Computed values

According to PET-MAD-S 1.6 (machine-learned potential), Hf2TiC3 (space group P-3m1, no. 164) has a Hill shear modulus of 177.3 GPa, a polycrystalline Young's modulus (Hill) of 420.0 GPa, a C11 of 458.7 GPa, a C12 of 107.3 GPa, a C13 of 107.5 GPa and a C33 of 433.5 GPa.
At the HSE06@PBE level, wurtzite AlN (under biaxial strain of -0.75% in the (0001) plane) shows a calculated energy gap of 5.77 eV. In the lab, unstrained AlN (P63mc) shows a band gap of 6.28 eV.
At the LDA level, Ba2ZrTiO6 (space group P4/mmm, no. 123) (under 4 GPa pressure) shows a (V − V_0)/V_0 of -2.076 %.
At the LDA (VWN) level, Ti2InC (space group P63/mmc, no. 194) (under 3 GPa pressure) shows a near-Fermi-level density of states (DOS, window half-width ≈ 0.2 eV) of 0.307 states/eV per atom.
At the PBE level, Ga4PAs3 (space group I-42m, no. 121) (under biaxial strain of -3% in the (001) plane) shows a volume of 22.1 A^3/atom.
According to GFN1-xTB (tight binding), Ga2PAs (space group P3m1) (on the lattice of In2PAs) has a bulk modulus K of 28 GPa.
At the rev-vdW-DF2 level, SnGe3Se4 (space group P-1, no. 2) shows a formation energy from the elements of -0.30 eV atom⁻¹.
At the r2SCAN level, wurtzite AlAs (space group P63mc, no. 186) shows a bulk modulus K of 76 GPa. When AlAs (F-43m) is measured, the bulk modulus is 75.3 GPa.
At the PET-MAD-S 1.6 (machine-learned potential) level, α-Ti (space group P63/mmc, no. 194) (under biaxial strain of -1.6% in the (10-10) plane) shows a volume of 17.2 A^3/atom. Experiment gives unstrained Ti (P63/mmc) a volume of 17.66 Å³/atom (diffraction).
At the PBEsol level, ScAl3O6 (space group R3, no. 146) (under biaxial strain of -1.5% in the (0001) plane) shows a volume of 9.1 A^3/atom.
According to PBEsol, In2Ga3AsN4 (space group P1) (+0.8% uniaxial strain along [001]) has a volume of 14.8 A^3/atom.
At the PBEsol level, LaNdCuO4 (space group I4mm, no. 107) shows a volume of 13.3 A^3/atom.
According to LDA, oldhamite (CaS) (under 0.5 GPa pressure) has an average electron effective mass of 0.39 m_0.
At the PET-OMat-S (machine-learned potential) level, Bi2RuTiO6 (space group R-3, no. 148) shows a volume of 12.3 A^3/atom.
According to PBEsol, TiGeO4 (space group Cmmm, no. 65) (same cell size and shape as HfGeO4) has a minimum optical phonon frequency ω_min at the Γ point (imaginary modes negative) of -147.1 1/cm.
At the PBE level, Z-phase NbCrN (under biaxial strain of +1.2% in the (001) plane) shows a near-Fermi-level density of states (DOS, window half-width ≈ 0.2 eV) of 0.420 states/eV per atom, a strain energy per atom of 6.570 meV per atom and an avg. in-plane stress (+ = tension) of 7.782 GPa.
At the GFN1-xTB (tight binding) level, Al2PAs (space group P3m1, no. 156) (under biaxial strain of +3% in the (0001) plane) shows a minimum optical phonon frequency ω_min at the Γ point (imaginary modes negative) of 71.78 1/cm.
According to PET-MAD-S 1.6 (machine-learned potential), TiTaSi2 (space group Pmmm) has a volume of 15.0 A^3/atom.
According to PET-OMat-S (machine-learned potential), Mo2Ga3 (space group P4/m) has a minimum optical phonon frequency ω_min at the Γ point (imaginary modes negative) of 104.8 1/cm.
At the HSE06@PBE level, MgZnTe2 (space group Cm) shows a calculated energy gap of 2.56 eV.
According to PBEsol, wurtzite GaN (+1% [11-20] uniaxial strain) has a calculated energy gap of 1.82 eV. Experiment gives unstrained GaN (wurtzite, P63mc) a band gap of 3.4 eV (at Γ).
At the PET-OMat-S (machine-learned potential) level, Nb2HfO6 (space group P42/mnm, no. 136) (remark: without LO-TO splitting) shows a maximum zone-center phonon frequency (no LO-TO splitting) of 825 1/cm.
According to PBE, Cs4CrPtF12 (space group R-3m, no. 166) has a formation energy from the elements of -2.48 eV atom⁻¹.
At the r2SCAN level, Re3Ga (space group Cmcm, no. 63) (under 6 GPa pressure) shows a near-Fermi-level density of states (DOS, window half-width ≈ 0.2 eV) of 0.537 states/eV per atom.
According to PBE, CrNi6Al (space group P4/mmm, no. 123) has a ρ_calc of 7.989 g/cm³, a mean nearest-neighbour distance of 2.489 Å, a unit cell dimension a of 5.021 Å, a lattice constant c of 3.554 Å and a mean distance d_avg of the 12 nearest atoms from the Cr site of 2.499 Å.
According to PET-OMAD-S (machine-learned potential), TaNbO5 (space group Pm, no. 6) (under biaxial strain of +2.4% in the (001) plane) has a minimum optical phonon frequency ω_min at the Γ point (imaginary modes negative) of -314.9 1/cm.
At the PBE level, Ga3AlP4 (space group R3m, no. 160) (under biaxial strain of -1.2% in the (0001) plane) shows a unit cell dimension a of 3.846 Å, a lattice constant c of 76.66 Å, a ρ_calc of 3.652 g/cm³, a mean nearest-neighbour distance of 2.365 Å, a smallest first-neighbour distance of gallium of 2.364 Å and a longest Ga bond length in the first coordination shell of 2.386 Å.
According to PBE, LuScMn12P7 (space group Pm, no. 6) has a unit cell dimension a of 9.196 Å, a lattice parameter b of 3.557 Å, a lattice constant c of 9.204 Å and an angle between the a and c axes of the conventional cell of 119.6 °.
At the WC level, a two-dimensional crystal of Al2TeSe shows a calculated energy gap of 1.48 eV.
At the PBE level, HfSiC2 (space group P63mc) (-0.75% biaxial strain in the (0001) plane) shows a calculated minimum vertical band gap of 0.972 eV.
According to AM05, CaAl2 (space group I4/mmm) has a formation energy from the elements of -0.12 eV atom⁻¹. When CaAl2 (Fd-3m) is measured, the formation enthalpy is -100 kJ/mol, or -0.346 eV/atom.
According to PBEsol, Sr2FeO3Cl (space group P4/nmm, no. 129) (alternating spin-up and spin-down (100) planes) has a calculated energy gap of 0.00 eV.